DFT results

- AlCuPd2 (space group I4/mmm, #139): GAM density of states within about 0.2 eV of the Fermi level 0.388 states/eV per atom, mean Fermi velocity 7.329 10⁵ m/s
- Zn2CuY3 (space group P4/mmm, #123): AM05 density of states within about 0.2 eV of the Fermi level 0.993 states/eV per atom
- AlWTaTi (space group P4mm, #99): LDA density of states within about 0.2 eV of the Fermi level 0.582 states/eV per atom, mean Fermi velocity 2.789 10⁵ m/s
- SnLiSb (space group P3m1, #156): rev-vdW-DF2 density of states within about 0.2 eV of the Fermi level 0.183 states/eV per atom, mean Fermi velocity 5.799 10⁵ m/s
- TaPdGeSi (space group Pmn21): vdW-DF-C09 density of states within about 0.2 eV of the Fermi level 0.521 states/eV per atom
- Y2S (space group P4/nmm, #129): LAK density of states within about 0.2 eV of the Fermi level 0.640 states/eV per atom
- NiIrNb6 (space group Pm-3, #200): AM05 density of states within about 0.2 eV of the Fermi level 0.811 states/eV per atom
- gamma′-AlNi3, +2% uniaxial strain along [001]: revTPSS density of states within about 0.2 eV of the Fermi level 0.726 states/eV per atom, mean Fermi velocity 2.685 10⁵ m/s, spin polarisation near the Fermi level -55.41 %, largest spin moment on one atom 0.294 μB [expt.: unstrained AlNi3 (cubic Cu3Au type (L1_2), Pm-3m): ordered moment 0.075 μB (for Ni, magnetisation)]